Q: What does DFT-PBEsol give for NaCl-type SrO?
A: The mean atomic volume is 16.8 A^3/atom.
Experiment gives it a volume of 17.19 Å³/atom (298 K, diffraction).

Q: What does DFT-PBE give for CrFeO3 (R-3) (+1.2% axial strain in the [0001] direction)?
A: The mean atomic volume is 10.1 A^3/atom.

Q: What does SevenNet-0 (machine-learned potential) give for Zr2N2O (I4/mmm)?
A: The mean atomic volume is 18.3 A^3/atom.

Task: estimate the PET-MAD-S 1.6 (machine-learned potential) result for NiZnGa2 (P-3m1).
Answer: mean atomic volume 16.3 A^3/atom

Q: What does PET-OMat-S+D3(BJ) (machine-learned potential) give for ordered W0.5Mo0.5SeTe (P3m1)?
A: The mean atomic volume is 21.9 A^3/atom.

Q: What does AM05 give for KMgScN2 (P-4m2) (+1.6% axial strain in the [001] direction)?
A: The mean atomic volume is 19.3 A^3/atom.

Task: estimate the SevenNet-0 (machine-learned potential) result for ScLuO3 (P3m1) (under biaxial strain of +1.2% in the (0001) plane).
Answer: mean atomic volume 12.1 A^3/atom

Q: What does optB88-vdW give for TiReS2Se2 (R3m)?
A: The mean atomic volume is 20.0 A^3/atom.